Calculated properties

Compound, Symmetry, System, Functional, Remark, Result, lab value
ordered Ta1.5Nb0.5O5, Amm2, +1.6% biaxial strain in the (001) plane, SevenNet-l3i5 (machine-learned potential), -, V/N 18.3 Å³/atom, -
IrPtO4, P-3m1, +0.8% biaxial strain in the (0001) plane, PBE+D3(BJ), -, a-axis length 3.170 Å; length of lattice vector c 8.292 Å; ρ 10.39 g cm⁻³; average distance from each atom to its closest neighbor 2.041 Å; minimum first-shell distance around O 2.032 Å; longest O bond length in the first coordination shell 2.050 Å, -
PbSrSn2O6, Fm-3m, -, MACE-MPA-0 (machine-learned potential), -, formation enthalpy -1.93 eV atom⁻¹, -
TiSnS4, I-4, -3% uniaxial strain along [001], r2SCAN, -, theoretical min. direct gap 1.613 eV, -
copper gallium disulfide, P4/mmm, -, PBEsol, -, V/N 15.4 Å³/atom, CuGaS2 (I-42d): volume 18.72 Å³/atom (diffraction)
orthorhombic zinc germanium nitride, Pna2_1, +3% biaxial strain in the (001) plane, PBEsol, -, orientationally averaged effective hole mass (harmonic average) 0.379 m0; strain energy 22.81 meV atom⁻¹; mean in-plane stress σ_∥ (positive = tensile) 10.60 GPa, -
Ga6TeSe2S3, Cm, -, PBE+D3(BJ), -, ⟨d⟩ from the Ga site to its 4 NNs 2.446 Å, -
Au3PS3, R3c, -, AM05, doubtful: it includes the strain energy of another functional's geometry, formation enthalpy 0.00 eV atom⁻¹, -